Simulation summary

Calculations on La2Se2HI in Pmm2 with HSE06@PBE yield a theoretical band gap of 0.94 eV. With DFT-PBE, we obtain for trigonal C3 Ge3 Nb2 Si4 in P3m1 a theoretical band gap of 0.00 eV. With DFT (LDA), we obtain for cubic Si3N4 a theoretical band gap of 3.27 eV. In experiments on it, the band gap is 4.8 eV (c (cubic)). Calculations on TaNb2N3 in C2/m (at 15 GPa) with DFT (r2SCAN) yield a theoretical band gap of 0.00 eV. Calculations on tetragonal Cd2Pd intermetallic in I4/mmm with optB88-vdW yield a theoretical band gap of 0.00 eV. Calculations on tetragonal Ge4 Si3 Sn1 in P-4m2 (ε_[001] = -0.8%, uniaxial) with HSE06@PBE (remark: doubtful: the step to a band edge, which was taken from another method's bands, may not hold here) yield a theoretical band gap of 0.80 eV. With DFT (LDA), we obtain for tetragonal tungsten molybdenum oxide W3MoO12 in P4 (biaxial ε_∥ = -0.75%, (001) plane) a theoretical band gap of 0.57 eV. Calculations on Sn2GeSiO8 in Cmm2 with r2SCAN+rVV10 yield a theoretical band gap of 1.76 eV. Calculations on trigonal Br1 I5 Sn3 in P3m1 (in the unit cell of Ge3BrI5) with rVV10 yield a theoretical band gap of 1.30 eV. With GFN1-xTB (tight binding), we obtain for monoclinic Ge1 N4 Si2 in Pm a theoretical band gap of 3.96 eV. With hybrid DFT (HSE06), we obtain for alpha-GeSe in Pnma (+1.5% uniaxial strain along [001], other dimensions held) a theoretical band gap of 1.46 eV. Measurements on unstrained GeSe (Pnma) find a band gap of 1.0 eV (single crystal, optical absorption). With DFT (r2SCAN), we obtain for hexagonal Ge1 Sn1 Ta2 in P-6m2 a theoretical band gap of 0.00 eV. Calculations on trigonal rubidium platinum carbide Rb2PtC2 in P-3m1 with DFT (r2SCAN) yield a theoretical band gap of 1.21 eV. Calculations on MgSO4 in Cmcm (-2.25% uniaxial strain along [010], other dimensions held) with SCAN yield a theoretical band gap of 6.68 eV. With HSE06@PBE, we obtain for α-AlF3 in R-3c (+1% biaxial strain in the (0001) plane) a theoretical band gap of 10.09 eV. In the lab, unstrained AlF3 (R-3c) shows a band gap of 11.0 eV (approximate value). With GW (G0W0@LDA), we obtain for zinc-blende GaP in F-43m a theoretical band gap of 2.32 eV. In the lab, it shows a band gap of 2.24 eV (300 K). With rev-vdW-DF2, we obtain for orthorhombic tungsten tin sulfide WSnS4 in Imma a theoretical band gap of 0.00 eV. With DFT-PBE, we obtain for Pb2HfSnO6 in P4/mmm a theoretical band gap of 2.31 eV. With PBE+U, we obtain for rhombohedral Fe1 O3 Sb1 in R3m a theoretical band gap of 2.30 eV. With PBE0, we obtain for RbZn4As3 in P4/mmm (-1.5% biaxial strain in the (001) plane) a theoretical band gap of 1.46 eV. When unstrained RbZn4As3 (P4/mmm) is measured, the band gap is 0.58 eV (polycrystal, Arrhenius fit of intrinsic resistivity above 595 K). With hybrid DFT (HSE06), we obtain for stishovite (SiO2) in P4_2/mnm a theoretical band gap of 7.47 eV. In the lab, it shows an optical gap of 8.75 eV (single crystal, 290 K, optical absorption threshold). With HSE06@PBE, we obtain for Mg3ZnO4 in P4/mmm (-4.5% uniaxial strain along [001]) a theoretical band gap of 5.17 eV. With DFT-PBEsol, we obtain for KGaO2 in Fd-3m (at 5 GPa) a theoretical band gap of 2.60 eV. Calculations on tetragonal NbCo2Al intermetallic in P4/mmm (in the unit cell of MoCo2Al) with DFT-PBE yield a theoretical band gap of 0.00 eV. With DFT-PBEsol, we obtain for pyrochlore Y2Mn2O7 a theoretical band gap of 1.15 eV. Calculations on K2PtCl6-type Rb2HfCl6 with HSE06@PBE yield a theoretical band gap of 5.73 eV. Calculations on beta-NaFeO2-type LiGaSe2 with DFT (r2SCAN) yield a theoretical band gap of 2.73 eV. In experiments on it, the band gap is 3.57 eV. With DFT-PBEsol, we obtain for Mg2SnTe3 in Immm a theoretical band gap of 0.00 eV. Calculations on monoclinic Al1 O7 Sc1 Si2 in C2 with hybrid DFT (HSE06) yield a theoretical band gap of 6.69 eV. Calculations on Sn3SiO8 in Cmmm with WC yield a theoretical band gap of 0.89 eV. With GLLB-SC, we obtain for rhombohedral Cd1 Mg1 S1 Se1 in R3m (ε_[0001] = +1.2%, uniaxial) a theoretical band gap of 3.20 eV. With HSE06@PBE, we obtain for WZ InP a theoretical band gap of 1.40 eV. Experiment gives InP (P63mc) a band gap of 1.42 eV (nanostructure, 300 K, photoluminescence).